Formula	Space group	Case	Functional	Remark	Result	experimental value
Al5La9S21	No. 173	-	HSE	-	volume 23.3 Å³ per atom	-
Ca3Ga2Sn3O12	I41/acd	-	r²SCAN	-	net magnetic moment 0.00 μB per atom	-
Pd3Se4	No. 227	-	RPBE	on (111)	double layer's capacitance in RPBE 13.7 μF/cm²; potential of zero charge in RPBE 0.13 V	-
YRh2Ge2	I4/mmm	(103) surface	GGA-PBEsol	-	surface energy 1.44 J/m²	-
BiIn2La	No. 123	-	r2SCAN+rVV10	-	net magnetic moment 0.00 μB per atom	-
(10-11) Ga3Ti2Zr3 surface	No. 193	-	r²SCAN	-	work function 3.59 eV	-
Ti5VC6	C2/m	-	r²SCAN	-	bulk modulus 273 GPa	-
CdAg2GeTe2Se2	No. 5	-	HSE06+D3	-	calculated band gap 0.88 eV	-
Ga2Cu5Pd	No. 115	-	r²SCAN	-	volume 12.6 Å³ per atom	-
(130) In2Pt5 surface	No. 66	-	r²SCAN	-	surface energy 1.23 J/m²	-
(10-11) Al2ScB6 surface	No. 191	-	r²SCAN	-	surface energy 1.80 J/m²	-
AlNi6Mn	No. 225	-	r²SCAN	-	formation energy -0.30 eV per atom	-
MoZrN	No. 129	dilute Cu dopant	r²SCAN	-	heat of solution of Cu 1.14 eV; heat of solution of Cu at saturation 1.14 eV; change of volume by one atom of Cu -3.0 Å³; excess of the heat at saturation over that from the element 0.00 eV	-
V6Ta3C6O	No. 162	ISPIN = 1	r²SCAN	-	formation energy -0.75 eV per atom	-
(111) NiSi2 surface	No. 225	ISPIN = 1	DFT-LDA	-	surface energy 1.29 J/m²	-
fergusonite YNbO4	C2/c	-	r2SCANh	-	calculated least direct gap 5.20 eV; density 5.57 g/cm³; energy above competing phases -115 meV/atom	optical gap 4.4 eV (at an unstated temperature, from Tauc plots of transmittance, on a single crystal), density 5.52 g/cm³